PBE gives Cd2STe [R3m] (remark: doubtful: the gap is so narrow that the bands may be crossed or inverted) a calculated electronic band gap of 0.04 eV.
HSE03 gives the (110) Li3As surface [Fm-3m] (15.2 Å slab) a calculated electronic band gap of 1.59 eV.
rev-vdW-DF2 predicts that RhPbBi [Ima2] has a calculated electronic band gap of 0.00 eV.
HSE06 predicts that CrF2 [P21/c] has a calculated electronic band gap of 3.72 eV.
When SrTiO3 (Pm-3m) is measured, the band gap is 3.2 eV (298 K). GW (G0W0@PBE) predicts that cubic SrTiO3 [Pm-3m] has a calculated electronic band gap of 3.27 eV.
In the lab, bulk As4S3Se3 (amorphous) shows an optical gap of 2.0 eV. HSE06@PBE predicts that an isolated sheet of As4S3Se3 [Cm] (N = 2 layers) has a calculated electronic band gap of 1.39 eV.
When bulk HfS2 (P-3m1) is measured, the band gap is 2.0 eV (indirect). GLLB-SC gives an isolated sheet of 1T-HfS2 (N = 2 layers) a calculated electronic band gap of 2.37 eV.
PBEsol predicts that Na2TaNbO6 [P4/mmm] has a calculated electronic band gap of 1.89 eV.
As measured, bulk Ni3Sn (P63/mmc) has a band gap of 0 eV (metallic, no gap). WC gives the (0001) D019 Ni3Sn surface (8.4 Å slab) a calculated electronic band gap of 0.00 eV.
HSE06@PBE predicts that the (010) Si3Ge2Sn surface [Imm2] (slab thickness 6.0 Å, H-passivated) has a calculated electronic band gap of 1.75 eV.
r²SCAN+D3(BJ) predicts that an isolated sheet of LiOH [P4/nmm] (N = 3 layers) has a calculated electronic band gap of 4.64 eV.
When bulk Ta (Im-3m) is measured, the band gap is 0 eV (a metal, no gap). RPBE gives the (110) Ta surface [Im-3m] (13.9 Å slab) a calculated electronic band gap of 0.00 eV.
HSE06@PBE predicts that the (11-20) MgCd2Te3 surface [P3m1] (9.3 Å slab) has a calculated electronic band gap of 2.34 eV.
HSE06 gives GeSi2N4 [R3m] a calculated electronic band gap of 3.81 eV.
PBE0@PBE gives the (001) SrMgO2 surface [Pnma] (16.3 Å slab) a calculated electronic band gap of 5.15 eV.
LDA predicts that the (110) double perovskite Cs2AgInF6 surface (9.6 Å slab) has a calculated electronic band gap of 1.91 eV.
Measurements on AlN (wurtzite, P63mc) find a band gap of 6.1 eV (0 K). optB86b-vdW gives AlN [P-6m2] a calculated electronic band gap of 1.92 eV.
When LiGaO2 (Pna21) is measured, the optical gap is 5.6 eV (at an unstated temperature, on a sample made by ion exchange). r²SCAN predicts that the (110) LiGaO2 surface [P4/mmm] (8.5 Å slab) has a calculated electronic band gap of 1.28 eV.
Measurements on bulk InGaZnO4 (R-3m) find a band gap of 3.27 eV (powder, optical gap). revPBE+D3(BJ) predicts that the (11-20) InGaZnO4 surface [R3m] (5.0 Å slab) has a calculated electronic band gap of 1.26 eV.
r²SCAN gives InAlPSb [R3m] a calculated electronic band gap of 0.51 eV.
PBEsol gives CuNiSe2 [P3m1] a calculated electronic band gap of 0.00 eV.
HSE06@PBE predicts that a (11-20) film of GaAlSbBi (about 9 Å thick (on the ordered crystal's own axes), with As for the outermost Bi) has a calculated electronic band gap of 1.14 eV.
When ZrSSe (P-3m1) is measured, the band gap is 1.46 eV (single crystal, n-type, approximate). RPBE gives an isolated sheet of ZrSSe [P63mc] (N = 2 layers) a calculated electronic band gap of 0.55 eV.
PBE predicts that NbZr2TiSi4 [Pm] has a calculated electronic band gap of 0.00 eV.
PBE predicts that PdPtS2 [P2/m] has a calculated electronic band gap of 0.00 eV.
PBEsol predicts that the (001) Ta2MoSi6 surface [C222] (19.6 Å slab) has a calculated electronic band gap of 0.00 eV.
When bulk WO2Cl2 (Cc) is measured, the band gap is 2.8 eV (UV-vis diffuse reflectance). HSE06@PBE gives an isolated sheet of WO2Cl2 [Pmc21] (number of layers: 1) a calculated electronic band gap of 3.32 eV.
HSE06@PBE gives Sn2GeSe6 [P-31m] a calculated electronic band gap of 0.71 eV.
LDA (VWN) predicts that GeSi3 [Cm] has a calculated electronic band gap of 0.44 eV.
In experiments on bulk KLaTiO4 (P4/nmm), the band gap is 4.09 eV (powder). HSE06 gives the (100) Ruddlesden–Popper KLaTiO4 surface (5.7 Å slab) a calculated electronic band gap of 3.85 eV.
r²SCAN gives TiCl4 [P2/c] a calculated electronic band gap of 2.78 eV.
In experiments on bulk AuBe (P213), the band gap is 0 eV (a metal, no gap). LDA predicts that the (001) FeSi-type AuBe surface (7.0 Å slab) has a calculated electronic band gap of 0.00 eV.